Computed values

With WC, we obtain for CoLuF5 (C2/c, monoclinic) a largest local spin magnetic moment μ_spin of 2.689 μ_B.
Calculations on Hf2Si5C7 (R3m, rhombohedral) with r2SCAN yield an electron effective mass m* of 0.49 m_0.
Calculations on Sn2CuPd2Au (P3m1, trigonal) (uniaxial strain ε = +0.5% along [1-100]) with WC yield a DOS within ~0.2 eV of E_F of 0.334 states/eV per atom.
With SevenNet-l3i5 (machine-learned potential), we obtain for Al2Ni3Mn (P-3m1, trigonal) a stiffness matrix element C44 of 36.81 GPa, a ν (Hill average) of 0.394, a polycrystalline P-wave velocity of 5.748 km/s, a polycrystalline transverse sound velocity of 2.405 km/s and a Debye temperature from elastic constants of 353.0 K.
With r²SCAN+D3(BJ), we obtain for C14H12N2S4 (P-1) (at 2 GPa) a volume of 9.9 Å^3/atom.
Calculations on SnAs4Se7 (P-3m1) (-1.2% uniaxial strain along [11-20]) with r²SCAN+rVV10 yield a cell length a of 3.836 Å, a lattice constant c of 22.27 Å, a theoretical density of 5.726 g/cc, a ⟨d_NN⟩ of 2.691 Å, a minimum first-shell distance around As of 2.609 Å and a distance from arsenic to the furthest atom in its first coordination sphere of 2.831 Å.
Calculations on Zn2BePbTe4 (P3m1, trigonal) with PBEsol yield a harmonic mean of the directional hole effective masses of 0.327 m_0.
With rVV10, we obtain for C7H11NO4 (P21, monoclinic) (external pressure of 2 GPa) a harmonic mean of the directional hole effective masses of 2.608 m_0.
With MS1, we obtain for Zn2Al2N2SO (Pm) a harmonic mean of the directional hole effective masses of 0.582 m_0.
Calculations on SbPSe (P4/nmm, tetragonal) with r²SCAN+D3(BJ) yield a cell length a of 3.614 Å, a lattice constant c of 10.25 Å, a theoretical density of 5.748 g/cc and a ⟨d_NN⟩ of 2.752 Å.
Calculations on GaAgMgBa (R3m, rhombohedral) (uniaxial strain ε = +3.6% along [0001]) with PET-OMAD-S (machine-learned potential) yield a volume of 28.3 Å^3/atom.
With r2SCAN, we obtain for Nb4TiC3 (P63/mmc) a DOS within ~0.4 eV of E_F of 0.621 states/eV per atom.
With r²SCAN+D3(BJ), we obtain for Zr2Ti2S7Se (P3m1, trigonal) a theoretical density of 3.793 g/cc, a ⟨d_NN⟩ of 2.505 Å, a cell length a of 3.563 Å, a lattice constant c of 23.16 Å and a ⟨d⟩ from the Ti site to its 6 NNs of 2.455 Å.
With HSE06, we obtain for CdAg2AuSc4 (R-3m, rhombohedral) (uniaxial strain ε = +1% along [0001]) a calculated bandgap of 0.00 eV.
With SevenNet-0 (machine-learned potential), we obtain for Fe4TiMg (F-43m, cubic) (uniaxial strain ε = -0.5% along [111]) an E_strained − E_unstrained of 0.195 meV per atom and a uniaxial stress (tension positive) of -0.969 GPa.
With PBEsol, we obtain for Ir2MgO6 (Cmmm, orthorhombic) an E_form of -1.25 eV atom⁻¹.
Calculations on CdAgCsS2 (I-4m2, tetragonal) with BLYP yield a bulk modulus B of 22 GPa.
With rSCAN, we obtain for IrBaGeO6 (P312, trigonal) (+2% biaxial (0001) strain at constant perpendicular cell length) a net spin moment of 0.33 μ_B/atom.
Calculations on VNa2RbO4 (I-42m, tetragonal) (using the KNa2VO4 cell parameters) with DD-r²SCANH yield a calculated bandgap of 7.60 eV.
With HSE06, we obtain for V5TiC4 (P4/m, tetragonal) a DOS within ~0.2 eV of E_F of 0.360 states/eV per atom.
Calculations on Sc2CaO4 (Pnma, orthorhombic) ([100]–[010] shear strain: +5.4%) with HSE06 yield a calculated bandgap of 5.22 eV.
Calculations on MnCu4ZnInGa (P4/mmm) with PBEsol+SOC yield a net spin moment of 0.42 μ_B/atom.
With PBEsol+DMFT, we obtain for Pt3Rh3IrFe2 (Cm, monoclinic) (remark: not the ground state) a largest long-lived d-shell local moment in the paramagnetic state of 2.499 μ_B and a largest instantaneous d-shell magnetic moment of 2.777 μ_B.
With LDA, we obtain for HgNa (R-3m, rhombohedral) (external pressure of 4 GPa) a volume of 20.8 Å^3/atom. As measured, HgNa (Cmcm) at ambient pressure has a volume of 25.26 Å³/atom (diffraction).
With optB88-vdW, we obtain for Ir2PtNi (I-4m2) (remark: doubtful: it includes the strain energy of another functional's geometry) an E_form of 0.01 eV atom⁻¹.
With LDA, we obtain for CrV3Zr2 (R-3m, rhombohedral) a calculated bandgap of 0.00 eV.
With SevenNet-l3i5 (machine-learned potential), we obtain for SnGa2PtSr (I4mm, tetragonal) (external pressure of 10 GPa) a volume of 20.5 Å^3/atom.
Calculations on scheelite-type MoCaO4 (I41/a, tetragonal) with LC-ωPBE yield a calculated bandgap of 10.63 eV. Experiment gives MoCaO4 (I41/a) a band gap of 3.79 eV (tetragonal scheelite, powder, UV-vis diffuse reflectance).
Calculations on MoWNbTa (F-43m, cubic) (uniaxial strain ε = +0.75% along [001]) with HISS yield a DOS within ~0.2 eV of E_F of 0.644 states/eV per atom, a mean Fermi velocity ⟨v_F⟩ of 7.340 10⁵ m/s, an E_strained − E_unstrained of 0.150 meV per atom and a uniaxial stress (tension positive) of 1.010 GPa.
Calculations on HfZr2S2Te3Se (Cm) (Cm order with 38% unlike pairs) with HSE06+D3(BJ) (remark: doubtful) yield a calculated bandgap of 0.21 eV.
Calculations on Ta2AlYO8 (I-4, tetragonal) with MACE-MPA-0 (machine-learned potential) yield a stiffness matrix element C11 of 380.8 GPa, a stiffness matrix element C12 of 148.3 GPa, a stiffness matrix element C13 of 101.4 GPa, a stiffness matrix element C33 of 191.0 GPa and a stiffness matrix element C44 of 3.77 GPa.
With MACE-MPA-0 (machine-learned potential), we obtain for AlHf2N (R-3m, rhombohedral) an arithmetic mean of the Voigt and Reuss shear moduli of 72.94 GPa, a Young's modulus E in the Hill approximation of 190.6 GPa, a stiffness matrix element C11 of 262.0 GPa, a stiffness matrix element C12 of 89.69 GPa, a stiffness matrix element C13 of 125.4 GPa and a stiffness matrix element C33 of 276.1 GPa.